Computed values

At the r²SCAN level, Cs2CdTiTe4 [I-42m] shows a volume of 39.3 Å³/atom.
At the r²SCAN level, Al$_2$Ge$_2$Sm [P-3m1] shows a volume of 21.2 Å³/atom.
According to r²SCAN, Mg$_7$Sb$_7$Sm$_2$ [P-3m1] has a volume of 27.6 Å³/atom.
At the r²SCAN level, MnNpF6 [P21/m] shows a volume of 12.1 Å³/atom.
According to r²SCAN, As$_4$CaFe$_4$Li [P4/mmm] has a volume of 18.2 Å³/atom.
At the r²SCAN+rVV10 level, lithium fluoroborate [I-42m] shows a volume of 9.9 Å³/atom. As measured, LiBF4 (P3121) has a volume of 12.67 Å³/atom (200 K, diffraction).
At the r²SCAN+U level, CoMn2Br6 [Pnnm] shows a volume of 26.3 Å³/atom.
At the r²SCAN+rVV10 level, Br$_2$CsRa$_2$Sb [P-3m1] shows a volume of 45.9 Å³/atom.
At the r²SCAN+U level, Cs$_3$Ni$_2$O$_5$ [C2/m] shows a volume of 20.1 Å³/atom.
According to r²SCAN, AgAu$_2$CsTe$_2$ [C2/m] has a volume of 37.7 Å³/atom.
According to r²SCAN, Be$_2$CaO$_6$Te [R-3] has a volume of 11.0 Å³/atom.
At the r²SCAN+rVV10 level, BrCl$_6$Ga$_2$Li [Cc] shows a volume of 28.6 Å³/atom.
At the HSE level, K$_2$PtTe [Cmcm] shows a volume of 33.7 Å³/atom.
At the r²SCAN level, FeGa$_8$Ti$_2$ [P4/mmm] shows a volume of 15.3 Å³/atom.
According to r²SCAN+rVV10, GaMnPd [P6$_3$/mmc] has a volume of 14.7 Å³/atom.
At the GGA-PBE level, Sb$_3$SiU$_5$ [P6$_3$/mcm] shows a volume of 24.4 Å³/atom.